compound, symmetry, case, experiment, method, remark, result
Cd2Hg2SeTe3, "Ima2, No. 46", -, -, DFT (LDA), doubtful: it includes the strain energy of another functional's geometry, E_f -0.2 eV atom⁻¹
Hf2Ni12Si7, "P-3, No. 147", -, -, DFT-r2SCAN, -, E_f -0.6 eV atom⁻¹
Hf2IrSi2, "C2/m, No. 12", -, -, DFT-PBEsol, -, volume 16 Å^3/atom
Zr8CuNiGa2, P422, -, -, DFT-PBEsol, doubtful: the cell is unstable against strain in DFT, elastic modulus C11 163.8 GPa; elastic modulus C12 108.8 GPa; elastic modulus C13 93.43 GPa; elastic modulus C33 147.9 GPa; elastic modulus C44 31.87 GPa
Ba4CoNi3Ga8, Cm, -, -, DFT-PBEsol, -, E_f -0.4 eV atom⁻¹
InAlSb2, R3m, +1% biaxial strain in the (0001) plane, -, DFT-PBEsol, -, hole effective mass m_h* harmonically averaged over directions 0.063 m₀; energy difference ΔE with respect to the unstrained lattice 1.941 meV/atom; half-trace of the in-plane stress tensor (compression negative) 0.972 GPa
C18Br6, "Fdd2, No. 43", pressurized to 4.5 GPa, "C18Br6 (Fdd2) at ambient pressure: volume 19.28 Å³/atom (150 K, diffraction)", SevenNet-l3i5+D3(BJ) (machine-learned potential), -, volume 15 Å^3/atom
Mn2IrIn, "F-43m, No. 216", -, -, DFT-PBEsol, -, total magnetic moment per atom 0.2 Bohr magnetons per atom